How well do first-principles methods describe Ba2Ti13O22 (Cmce)?

### Volume
| source | value | notes |
|---|---|---|
| PET-OMat-S (machine-learned potential) | 11.35 Å³/atom | calculated |
| DFT-PBEsol | 10.85 Å³/atom | calculated |
| r2SCAN+rVV10 | 10.97 Å³/atom | calculated |
| DFT (r2SCAN) | 11.06 Å³/atom | calculated |
| lab | 11.20 Å³/atom | diffraction |